First-principles data

| Compound | Symmetry | Case | Functional | Result | experimental value |
|---|---|---|---|---|---|
| rock-salt InP | Fm-3m | -0.75% uniaxial strain along [111] | M06-SX | theoretical band gap 0.00 eV | unstrained InP (zinc blende, F-43m): band gap 1.34 eV (300 K) |
| V4Mo | R-3m, No. 166 | under 16 GPa | PBEsol | theoretical band gap 0.00 eV | - |
| CsRb3K2As2 | P3m1, No. 156 | - | HISS | theoretical band gap 0.72 eV | - |
| rock-salt MgO | - | [111] axis strained uniaxially by +0.75% | WC | volume 9.4 Å³ per atom | unstrained MgO (Fm-3m): volume 9.34 Å³/atom (diffraction) |